Calculations on the (0001) surface of Gd6WO12 (space group R-3) with r²SCAN yield a surface formation energy of 0.84 J m⁻².

With LDA, we obtain for a dilute Ru solute in W16Mo15Ru (space group Immm) a dopant heat of solution ΔH_sol of 0.72 eV, a dopant solution energy at the solubility limit of 0.81 eV, a solute misfit volume ΔV of -1.6 Å3 and a dopant–vacancy binding energy of 0.38 eV.

Calculations on Mn9Au2Al5 (space group P4mm) with r²SCAN yield a bulk modulus of 71 GPa.

Calculations on ZnSCl2 (space group R3) with a hybrid's calculation of manganese's light (HSE06 ΔSCF on r2SCAN+U's structure, scaled to measurement) yield a luminescence energy of divalent manganese of 2.25 eV.

With r2SCAN+rVV10, we obtain for the (001) surface of VGa3 (space group I4/mmm) a surface formation energy of 1.72 J m⁻².

Calculations on ScZrTi6N8 (space group Fm-3m) with r²SCAN yield a ΔEf of -1.92 eV/atom.

With r²SCAN, we obtain for Hf5N6 (space group P-3m1) a rigidity modulus of 96 GPa and an elastic modulus (E) of 254 GPa.

Calculations on the (0001) surface of YAu3Zn2 (space group P63/mmc) with the study of adsorption in HSE06 (starting from r2SCAN's structures) yield a H adsorption energy (HSE06) of 0.27 eV, a CO adsorption energy (HSE06) of -0.41 eV and a HSE06-calculated ΔE_H* − ΔE_CO* of 0.67 eV.

Calculations on Mg2Zn3As2Te2 (space group P-421m) with r2SCAN+rVV10 yield a ΔEf of -0.51 eV/atom.

With HSE06, we obtain for K2Ge(PO4)2 (space group P-3) a theoretical VBM–CBM gap of 6.50 eV.

With r2SCAN+D4, we obtain for the (0001) surface of BiOI (space group R-3m) a VBM depth below vacuum of 6.49 eV.

With r2SCAN+rVV10, we obtain for RbDyS2 (space group R-3m) a ΔEf of -2.18 eV/atom.